Calculated properties

compound & space group & case & functional & remark & result & experimental value \\
\hline
GeSi2N4 & I-42d & Al substituting for Si, 1 in 8 & PBE+D3(BJ) & doubtful: it includes the strain energy of another functional's geometry & substitution energy 1.2 eV & - \\
monoclinic ReTaS$_{4}$ & Pm & isolated sheet, 1 layer & PBE+D3(BJ) & - & electron affinity 4.4 eV & - \\
cubic TlCa$_{2}$Li & Fm$\bar{3}$m & $\mathrm{Zn_{Tl}}$, 1 in 8 & PBEsol & - & density of states within about 0.4 eV of the Fermi level 0.589 states/eV per atom & - \\
rock-salt CaSe & Fm-3m & (110) surface, 4.2 Å film & PBEsol & - & electron affinity 2.3 eV & CaSe (Fm-3m): electron affinity 2.32 eV (temperature dependence of conductivity and thermionic emission) \\
In2Al5 & C2/m & (100) surface, 8.9 Å film & LDA & - & surface energy 0.9 J/m² & - \\
monoclinic ordered TiGe$_{0.5}$Si$_{1.5}$ & C2 & (100) slab, 6.3 Å film & r2SCAN & doubtful: it includes the strain energy of another functional's geometry & surface energy 1.8 J/m² & - \\
trigonal Al$_{2}$Ga$_{2}$N$_{3}$P & P3m1 & $\mathrm{S_{P}}$, 1 in 4 & PBEsol & - & substitution energy -0.7 eV & - \\
orthorhombic ordered WGe$_{0.5}$Si$_{1.5}$ & Fdd2 & $\mathrm{As_{Si}}$ (next to 3 Ge, 2 Si and 5 W), 1 in 12 & PET-OMat-S (machine-learned potential) & - & substitution energy 1.0 eV & - \\
tetragonal TaVC$_{2}$ & P4/mmm & (110) slab, 8.7 Å film & r2SCAN & doubtful: it includes the strain energy of another functional's geometry & surface energy 1.4 J/m² & - \\
MnFePdNi & Ama2 & (100) surface, 4.3 Å film & PBE & - & net moment 2.1 μB per atom & - \\
calcite-type manganese(II) carbonate & - & neutral $\mathrm{Vac_{C}}$, 40-atom cell, from the pure elements & PBE & - & defect formation energy 3.3 eV & - \\
orthorhombic GeSi$_{5}$ & Imm2 & neutral $\mathrm{Si_{Ge}}$, 30-atom cell & PBEsol & - & mean outward shift of the defect site's first shell of neighbours -0.039 Å; largest shift of a host atom 0.040 Å & - \\